Computed values

PbTe, 2D sheet
functional: DFT-PBEsol
E_vac − E_CBM: 4.31 eV

MoTe₂, 2D sheet
functional: DFT-PBEsol
ionization potential (IP): 4.94 eV

Sc₂AlN₃ in Imm2
functional: DFT-PBEsol
remark: without LO-TO splitting
maximum zone-center phonon frequency (no LO-TO splitting): 638 cm^-1

ScCu₂InO₄ in P3̄m1
functional: mBJ
average electron effective mass: 0.61 mₑ

β-LiPb in Pm-3m
functional: DFT-PBE
near-Fermi-level density of states (DOS, window half-width ≈ 0.2 eV): 0.358 states/eV per atom
average Fermi velocity: 13.53 10⁵ m/s
Hill-averaged shear modulus GH: 11.79 GPa
Hill-averaged Young's modulus: 31.60 GPa
elastic tensor component C11: 44.23 GPa
elastic tensor component C12: 27.28 GPa

NaCuTaNbO6 in R3
functional: SevenNet-l3i5 (machine-learned potential)
bulk modulus B: 153 GPa

YGaAl₂N₄ in C2/m
functional: DFT (LDA)
hole conductivity effective mass (directional harmonic mean): 0.465 mₑ

Na3SrYSe4 in P-43m
functional: DFT-r2SCAN
average electron effective mass: 0.40 mₑ

monoclinic ZrO₂, +1% axial strain in the [001] direction
functional: DFT (LDA)
volume per atom: 11.5 Å^3/atom
observed: unstrained ZrO2 (P21/c): volume = 11.73 Å³/atom (298 K, diffraction)

SnNb2O6 in R3
functional: DFT-PBEsol
heat of formation: -2.46 eV atom⁻¹

RbYCdN2 in P222, -2.4% biaxial strain in the (100) plane
functional: DFT-PBEsol
strain energy: 8.739 meV/atom
half-trace of the in-plane stress tensor (compression negative): -2.453 GPa

ordered ZnS₀.₇₅Te₀.₂₅ in Cm, under 2 GPa pressure
functional: GLLB-SC
average electron effective mass: 0.19 mₑ